Simulation summary

pyrochlore lanthanum hafnate (space group Fd-3m) by HSE06, corrected for spin-orbit coupling -> theoretical least direct gap 5.87 eV
BaFe2Se3 (space group Pnma) by HSE06+D3 (remark: in its own antiferromagnetic order) -> net moment 0.00 μB/atom
sodium sulfate-V by B3LYP -> electronic permittivity 2.13
vanadium(III) oxychloride (VOCl) (space group Pmmn) by optB86b-vdW -> lattice constant a 3.261 Å, lattice constant b 3.746 Å, lattice constant c 7.895 Å; vs measured: a = 3.78, b = 3.3, c = 7.91 Å (orthorhombic layered oxyhalide (FeOCl type), on the paper's own axes)
CaTi2O4-type magnesium chromite by SCAN -> lattice constant a 2.836 Å, lattice constant b 9.462 Å, lattice constant c 9.657 Å; vs measured: a = 2.851, b = 9.489, c = 9.679 Å (powder, X-ray diffraction, on the paper's own axes)
PbBrF (space group P4/nmm) by RPBE (remark: it relaxed far from the starting structure) -> volume 30.1 Å³/atom; vs measured: volume 22.10 Å³/atom (diffraction)
cadmoindite (cadmium indium sulfide) by HSEsol -> theoretical band gap 2.29 eV; vs measured: band gap 2.35 eV (single crystal, room-temperature optical absorption)
K2CuIn3Se6 (space group C2/c), r2SCAN+rVV10 optimized structure by r2SCAN0 -> theoretical band gap 2.75 eV
titanium trisulfide (TiS3) (space group P2_1/m), r2SCAN+rVV10 optimized structure by PBE0 -> theoretical least direct gap 1.80 eV; vs measured: band gap 0.9 eV (77 K, photocurrent spectroscopy)
AlB2-type niobium diboride (space group P6/mmm) by PET-MAD (a learned potential that was trained on r2SCAN), at its own relaxed structure and not DFT's -> volume 9.3 Å³/atom
BaIrO3 (space group Pm-3m) by r2SCAN -> volume 13.1 Å³/atom; vs measured: volume 13.79 Å³/atom (diffraction)
zinc selenite (ZnSeO3) (space group Pbca) by PBEsol -> lattice constant a 6.205 Å, lattice constant b 11.932 Å, lattice constant c 7.269 Å; vs measured: a = 6.225, b = 11.976, c = 7.188 Å (diffraction, on the paper's own axes)
rock-salt CoO (space group Fm-3m) by AM05 -> volume 8.7 Å³/atom; vs measured: volume 9.65 Å³/atom (diffraction)
hcp Y (space group P63/mmc) by revTPSS -> net moment 0.00 μB/atom
Heusler Rh2MnGe (space group Fm-3m) by r2SCAN+rVV10 -> energy of formation -0.60 eV/atom
double perovskite barium nickel tungstate by BEEF-vdW -> spin moment of Ni 1.59 μB; vs measured: ordered moment 2.3 μB (perovskite, for Ni, neutron diffraction)